Calculations on the point defect Ga_{Al}^{0} in Sc2Ga2AlN5 (space group R-3m) (cell size N_atoms = 40) with HSE06 yield a computed widest DOS gap near the Fermi level E_F of 2.448 eV and a computed energy separation between the highest filled and lowest empty states of 2.448 eV.

Experimentally, undoped BaTiO3 (P4mm) has a band gap of 3.1 eV (bulk). Calculations on the point defect In_{Ti} (site 2 of 2) in hexagonal barium metatitanate (sublattice concentration 1/6) with HSE06 yield a computed widest DOS gap near the Fermi level E_F of 3.026 eV, a computed energy separation between the highest filled and lowest empty states of 0.000 eV, a M_tot per cell of 1 Bohr magnetons and a highest spin moment of any atom of 0.132 Bohr magnetons.

When WMoS2Se2 (alloy, P63/mmc) is measured, the optical gap is 1.74 eV (nanostructure, UV-Vis absorbance). With GFN1-xTB (tight binding), we obtain for WMoS2Se2 (space group P3m1) (at a (0001) biaxial strain of +1.5%) a computed widest DOS gap near the Fermi level E_F of 1.090 eV and a computed energy separation between the highest filled and lowest empty states of 1.090 eV.

Calculations on the point defect V_{Te}^{0} (site 2 of 2) in Mg2Cd2STe3 (space group Pmm2) (cell size N_atoms = 32) with mBJ yield a computed widest DOS gap near the Fermi level E_F of 2.089 eV and a computed energy separation between the highest filled and lowest empty states of 2.089 eV.

Calculations on the point defect V_{Si}^{0} (site 1 of 2) in HfGe2Si3N8 (space group C2) (cell size N_atoms = 28) with PBE0@PBE (remark: doubtful) yield a computed widest DOS gap near the Fermi level E_F of 2.563 eV.

With rSCAN, we obtain for Cd4Zn4SeTe7 (space group Pm) a computed widest DOS gap near the Fermi level E_F of 1.081 eV and a computed energy separation between the highest filled and lowest empty states of 1.081 eV.

With HSE06@PBE, we obtain for GeSi3O8 (space group C2) a computed widest DOS gap near the Fermi level E_F of 6.830 eV and a computed energy separation between the highest filled and lowest empty states of 6.830 eV.

When ZrSSe (P-3m1) is measured, the band gap is 1.46 eV (single crystal, n-type, approximate). With LDA, we obtain for the point defect V_{Se}^{0} in ZrSSe (space group P3m1) (cell size N_atoms = 27) a computed widest DOS gap near the Fermi level E_F of 0.822 eV and a computed energy separation between the highest filled and lowest empty states of 0.000 eV.

Calculations on the point defect S_{N} (next to 1 Ge and 2 Si) in GeSiN2O (space group Cm) (x_S = 25%) with WC yield a computed widest DOS gap near the Fermi level E_F of 1.802 eV and a computed energy separation between the highest filled and lowest empty states of 0.000 eV.

With PBE0, we obtain for the point defect Bi_{Se} in MgCdSe2 (space group I-42d) (sublattice concentration 1/16) (remark: doubtful) a computed widest DOS gap near the Fermi level E_F of 1.106 eV, a M_tot per cell of 1 Bohr magnetons and a highest spin moment of any atom of 0.341 Bohr magnetons.

When GaAlO3 (alloy, R-3c) is measured, the band gap is 6.45 eV (film, XPS energy-loss onset). With PBE, we obtain for GaAlO3 (space group R3c) a computed widest DOS gap near the Fermi level E_F of 4.257 eV and a computed energy separation between the highest filled and lowest empty states of 4.257 eV.

In experiments on Mo2S3Se (alloy, P63/mmc), the optical gap is 1.79 eV (1 layer, photoluminescence). With HSE06@PBE, we obtain for Mo2S3Se (space group P-1) a computed widest DOS gap near the Fermi level E_F of 1.197 eV and a computed energy separation between the highest filled and lowest empty states of 1.197 eV.

Measurements on undoped SiO2 (amorphous, fused silica) find a band gap of 9.0 eV (298 K). Calculations on the point defect V_{Si}^{0} in orthorhombic tridymite (silicon(IV) oxide) (space group C222_1) (cell size N_atoms = 36) with HSE06 yield a computed widest DOS gap near the Fermi level E_F of 3.156 eV, a computed energy separation between the highest filled and lowest empty states of 2.986 eV, a M_tot per cell of 4 Bohr magnetons and a highest spin moment of any atom of 0.751 Bohr magnetons.

Calculations on SnGeSSe (space group Pmn2_1) with rev-vdW-DF2 yield a computed widest DOS gap near the Fermi level E_F of 0.719 eV and a computed energy separation between the highest filled and lowest empty states of 0.719 eV.

Calculations on Cd8SSeTe6 (space group Pmm2) with HSE06@PBE yield a computed widest DOS gap near the Fermi level E_F of 1.100 eV and a computed energy separation between the highest filled and lowest empty states of 1.100 eV.

With LDA, we obtain for the point defect Se_{Cl} in Ca2H2ClBr (space group P4mm) (sublattice concentration 1/4) (remark: doubtful: the moment doesn't fit the electron count, so bands are partly filled on this k-mesh) a computed widest DOS gap near the Fermi level E_F of 2.537 eV and a computed energy separation between the highest filled and lowest empty states of 0.000 eV.

In the lab, MgSiO3 (enstatite, Pbca) shows a band gap of 8.8 eV (300 K, normal-incidence specular reflectance). Calculations on HT-clinoenstatite magnesium metasilicate with PBE+D2 yield a computed widest DOS gap near the Fermi level E_F of 4.741 eV and a computed energy separation between the highest filled and lowest empty states of 4.741 eV.

With HSEsol, we obtain for the point defect O_{F} in cubic perovskite caesium cadmium fluoride (x_O = 16.7%) a computed widest DOS gap near the Fermi level E_F of 2.424 eV, a computed energy separation between the highest filled and lowest empty states of 1.277 eV, a M_tot per cell of 1 Bohr magnetons and a highest spin moment of any atom of 0.781 Bohr magnetons.

Calculations on body-centered tetragonal lithium boronitride with PBE0 yield a computed widest DOS gap near the Fermi level E_F of 5.215 eV and a computed energy separation between the highest filled and lowest empty states of 5.215 eV.

Calculations on a neutral Te vacancy (site 1 of 4) in MgZn2Te3 (space group P-4m2) (24-atom cell) with PBEsol yield a computed widest DOS gap near the Fermi level E_F of 1.257 eV and a computed energy separation between the highest filled and lowest empty states of 1.257 eV.

Experimentally, undoped BAs (F-43m) has a band gap of 1.8 eV (approximate value). With r²SCAN+D3(BJ), we obtain for the point defect As_{i}^{0} in cubic boron monoarsenide (space group F-43m) (cell size N_atoms = 32) a computed widest DOS gap near the Fermi level E_F of 0.413 eV and a computed energy separation between the highest filled and lowest empty states of 0.000 eV.

With PBE, we obtain for the point defect V_{P}^{0} in Ca3PI3 (space group Pm-3m) (cell size N_atoms = 28) a computed widest DOS gap near the Fermi level E_F of 1.732 eV and a computed energy separation between the highest filled and lowest empty states of 0.000 eV.

Calculations on the point defect Mg_{Zn}^{0} in MgCdZnS3 (space group P3m1) (cell size N_atoms = 24) with LAK (remark: doubtful) yield a computed widest DOS gap near the Fermi level E_F of 2.874 eV.

Calculations on MgZnCl4 (space group P-4m2) with PBE0@PBE yield a computed widest DOS gap near the Fermi level E_F of 6.444 eV and a computed energy separation between the highest filled and lowest empty states of 6.444 eV.

With LDA, we obtain for the point defect N_{O} (site 3 of 3) in SbPO5 (space group C2/c) (sublattice concentration 1/20) a computed widest DOS gap near the Fermi level E_F of 1.841 eV and a computed energy separation between the highest filled and lowest empty states of 0.431 eV.

Calculations on CdZnO2 (space group Pmn2_1) with optB88-vdW yield a computed widest DOS gap near the Fermi level E_F of 0.222 eV and a computed energy separation between the highest filled and lowest empty states of 0.222 eV.

In experiments on CdZn3O4 (alloy, P63mc), the band gap is 2.46 eV (film, near-band-edge luminescence). With PBE, we obtain for the point defect Zn_{Cd}^{0} in CdZn3O4 (space group P3m1) (cell size N_atoms = 32) a computed widest DOS gap near the Fermi level E_F of 0.329 eV and a computed energy separation between the highest filled and lowest empty states of 0.329 eV.

With rev-vdW-DF2, we obtain for Li3AlGa2S3Se3 (space group Cm) a computed widest DOS gap near the Fermi level E_F of 0.615 eV and a computed energy separation between the highest filled and lowest empty states of 0.615 eV.

With HSE06@PBE, we obtain for the point defect N_{O} (next to 3 Si) in SnSi3O8 (space group C2/m) (x_N = 12.5%) (remark: doubtful) a computed widest DOS gap near the Fermi level E_F of 2.964 eV.

With PBE, we obtain for the point defect O_{N} (site 1 of 4) in HfSi2N4 (space group Cc) (x_O = 12.5%) a computed widest DOS gap near the Fermi level E_F of 1.408 eV and a computed energy separation between the highest filled and lowest empty states of 0.000 eV.

Calculations on the point defect C_{i}^{0} in TiSiC2 (space group P3m1) (cell size N_atoms = 36) with PBE yield a computed widest DOS gap near the Fermi level E_F of 0.307 eV and a computed energy separation between the highest filled and lowest empty states of 0.307 eV.

Calculations on GeSi5N8 (space group Pm) with HSEsol yield a computed widest DOS gap near the Fermi level E_F of 5.562 eV and a computed energy separation between the highest filled and lowest empty states of 5.562 eV.